DFT (r2SCAN) gives Bi1 Cl1 I2 (Imm2) an electron effective mass in the lightest direction of 0.09 m_e, an electron density-of-states effective mass of 1.42 m_e, an interband spacing to the next-higher band at the electron band edge of 1.83 eV, a closest approach in energy of the next band to the lowest conduction band in the vicinity of the CBM of 1.60 eV, a minimum eigenvalue of the hole effective-mass tensor of 1.11 m_e and a maximum eigenvalue of the hole effective-mass tensor of 2.23 m_e.
a calculation of effective masses (r2SCAN on HSE06+D3's structure, without spin-orbit coupling) predicts that P2 Se6 Sn2 (R-3) has an average hole effective mass of 0.50 m_e, an electron density-of-states effective mass of 0.40 m_e, an electron effective mass in the lightest direction of 0.25 m_e, a heaviest principal electron mass of 1.11 m_e, an interband spacing to the next-higher band at the electron band edge of 1.14 eV and a density of states effective mass of holes m_dh of 2.12 m_e.
DFT (r2SCAN) gives Cu2Al3 (P-3m1) a mean atomic volume of 14.6 A^3/atom.
r2SCAN+rVV10 gives Tl2SeO3 (C2/m) an electron density-of-states effective mass of 0.63 m_e, an electron effective mass in the lightest direction of 0.33 m_e, a heaviest principal electron mass of 1.29 m_e, an interband spacing to the next-higher band at the electron band edge of 0.33 eV, a density of states effective mass of holes m_dh of 2.21 m_e and a minimum eigenvalue of the hole effective-mass tensor of 0.72 m_e.
DFT (r2SCAN) predicts that Lu2 O3 (Pbcn) has a mean atomic volume of 13.2 A^3/atom. In experiments on Lu2 O3 (I213), the volume is 14.02 Å³/atom (diffraction).
HSE06+D3 predicts that Ga1 H1 N1 Tl1 (P3m1) has a density ρ of 7.97 g/cm^3 and an energy relative to competing phases of 228 meV atom⁻¹.
hybrid DFT (HSE06) predicts that Ag1 Cs1 S3 Zr1 (Cmcm) has a theoretical VBM–CBM gap of 1.64 eV.
DFT (r2SCAN) gives F1 Nb1 O2 (Cmmm) a density ρ of 3.67 g/cm^3 and a cohesive energy of 6.28 eV per atom. Experiment gives F1 Nb1 O2 (cubic, Pm-3m) a density of 4 g/cm³ (298 K).
r2SCAN+rVV10 gives Cl1 Ga1 Te1 (Cmc2₁) a static dielectric constant of 8.8.
DFT (r2SCAN) gives As1 Cu1 Si1 Ti1 (P4/nmm) a density ρ of 6.11 g/cm^3, an energy relative to competing phases of 47 meV atom⁻¹, a cohesive energy of 4.54 eV per atom and a N(E_F) of 0.24 per eV per atom.
DFT (r2SCAN) predicts that Ag1 Al1 Ge1 (Ama2) has a net magnetic moment μ of 0.00 μB/atom.
derived from G0W0 from r2SCAN (with r2SCAN's spin-orbit coupling added) gives As1 Cd1 P1 Sn1 (I2₁2₁2₁) a theoretical distance of the quasiparticle gap (G₀W₀ with SOC) from 1.7 eV of 1.07 eV.
hybrid DFT (HSE06) gives Ca1 Cl2 Cu1 I1 (P-3m1) a theoretical VBM–CBM gap of 3.35 eV.
r2SCAN+rVV10 gives B2 O3 (P4₁2₁2) a theoretical VBM–CBM gap of 6.48 eV. When B2 O3 (phase not stated) is measured, the band gap is 9.0 eV.
r2SCAN with spin-orbit coupling predicts that Br1 Cu1 In2 Se3 (P1) has a uniaxial spin fraction at the CB edge (r2SCAN) of 78 %, a conduction-band-edge spin splitting calculated with r²SCAN of 1 meV, a fraction of the valence-band-edge spin texture along a single axis (r2SCAN) of 89 %, a r²SCAN spin-splitting energy ΔE at the VBM of 14 meV and a r²SCAN conduction-band-edge Rashba constant of 0.19 eV Å.
DFT (r2SCAN) predicts that As2 Cu1 Y1 (P4/nmm) has a flat-surface solar absorptance of 46 %, a localized surface plasmon resonance quality factor −ε_1/ε_2 at 300 nm of 0.21, a 300 nm reflectivity of 50 %, a visible light transmittance of a film 10 nm thick of 37 %, a reflectance contrast between polarisations at 300 nm of 17 points and a middle principal plasma frequency normalised by the highest of 1.
DFT (r2SCAN) gives Ca1 Ga2 (Imma) a net magnetic moment μ of 0.00 μB/atom.
DFT (r2SCAN) gives Ga2O3 (Cc) (remark: without LO-TO splitting) an ω_max(Γ) of 785 cm-1. In the lab, Ga2O3 (monoclinic beta, C2/m) shows a highest zone-centre phonon of 766.9 cm⁻¹ (single crystal, 293 K, polarized micro-Raman).
DFT (r2SCAN) gives Ga2 Zn1 Zr1 (P4₂/mmc) a mean atomic volume of 16.5 A^3/atom.
r2SCAN, of the electrons alone, at long wavelengths gives Cl1 Cs1 F1 (I4/mmm) a refractive index n of 1.622 and a linear birefringence of 0.401.
r2SCAN, for one domain at 0 K gives F2 Pb1 (Amm2) an absolute value of the piezoelectric charge constant d_33 along the c axis of 52.2 pC/N.
DFT (r2SCAN) gives Li1 O6 W2 (Immm) a localized surface plasmon resonance quality factor −ε_1/ε_2 at 633 nm of 0.00, a middle principal plasma frequency normalised by the highest of 0.95 and an imaginary part of the interband dielectric function averaged over 800–2500 nm of 0.2.
r2SCAN's bands with HSE06's correction to the gap (without spin-orbit coupling) predicts that Mg6SbPN2 (P4/mmm) (temperature: 300, carriers: holes, doping: 19) has a theoretical band gap of the band structure used of 1.69 eV.
r2SCAN+rVV10 gives As2 Cs1 H1 Ti2 (P4/mmm) an E_form of -0.78 eV per atom.
r2SCAN+rVV10 predicts that Cl7 Ge2 Li3 (P-1) has a mean atomic volume of 22.0 A^3/atom.
r2SCAN+D4 predicts that SbSeI (Pnma) has a density ρ of 5.58 g/cm^3 and an energy relative to competing phases of -37 meV atom⁻¹. In the lab, it shows a density of 5.88 g/cm³ (298 K, X-ray).
DFT (r2SCAN) predicts that F3 Mn1 Tl1 (Pm-3m) has an average electron effective mass of 0.49 m_e.
r2SCAN+rVV10 predicts that Ag1 O4 Re1 (I4₁/a) has a static dielectric constant of 8.1.
r2SCAN, for the best-conducting or the mean polarisation gives Cu1 Pb3 Zr5 (P6₃/mcm) (remark: above a zero of ε1 at 1.82 eV that is too damped to count) a lowest plasmon energy (best-conducting or mean polarization) of 16.06 eV.
G0W0 from HSE06 gives Cs2 O4 Te1 (P4₁22) (start: HSE06) a minimum direct energy gap E_g from HSE06-based G₀W₀ of 5.28 eV and an excess of the smallest direct quasiparticle bandgap over the fundamental one in one-shot GW from HSE06 of 0.04 eV.
DD-RSH-CAM with spin-orbit coupling gives K1 La5 O18 Ti5 (R3) a theoretical energy by which the lowest direct gap exceeds the band gap with the DD-RSH-CAM functional of 0.07 eV.
r2SCAN+rVV10 gives As2Se3 (C2) a mean atomic volume of 26.7 A^3/atom. When As2Se3 (P21/c) is measured, the volume is 25.62 Å³/atom (diffraction).